Within LDA (VWN), Mo (Im-3m) (+1% [110] uniaxial strain) is found to have a N(E) within ~0.2 eV of E<sub>F</sub> of 0.637 states/eV per atom, a mean Fermi speed of 7.852 10⁵ m/s, an orientationally averaged unscreened plasma frequency of 8.622 eV and an orientationally averaged ρλ figure of merit of 6.050 10⁻¹⁶ Ω m². In the lab, Mo (Im-3m) shows a product of resistivity and mean free path of 6.2 10⁻¹⁶ Ω m² (film, 295 K, by Fuchs' model, Fuchs-Sondheimer fit of resistivity against thickness). In the lab, unstrained Mo (Im-3m) shows a plasma energy of 7.46 eV (by Drude fit to optical constants). Y<sub>2</sub>FeZnC (P4/mmm) (uniaxial strain ∥ [110]: +3.6%, transverse dimensions constant) was studied in r²SCAN, where its N(E) within ~0.2 eV of E<sub>F</sub> equals 0.430 states/eV per atom, its strain energy per atom equals 11.56 meV/atom and its σ (uniaxial, tension positive) equals 5.578 GPa. ordered KNa<sub>0.5</sub>Rb<sub>0.5</sub>AgBi (Pm) was studied in r2SCAN+D3(BJ)-ATM, where its volume equals 33.8 Å³/atom. HfNiRhIn (F-43m) (on the lattice of HfRuRhIn) was studied in HSE, where its calculated VBM–CBM gap equals 0.00 eV. Within r²SCAN, LaRuZnB<sub>2</sub> (I-4m2) is found to have an electrical resistivity at 300 K of 44.0 μΩ·cm. ordered Hf<sub>0.5</sub>Zr<sub>0.5</sub>AuAl (Amm2) was studied in HSEsol, where its volume equals 18.1 Å³/atom. Within DFT-LDA, Zr<sub>3</sub>ZnIn<sub>2</sub> (P4/mmm) is found to have a volume of 19.6 Å³/atom. IrGa<sub>2</sub> (P-62m) was studied in GGA-PBEsol, where its volume equals 14.7 Å³/atom. When IrGa2 (Cmcm) is measured, the volume is 15.32 Å³/atom (diffraction).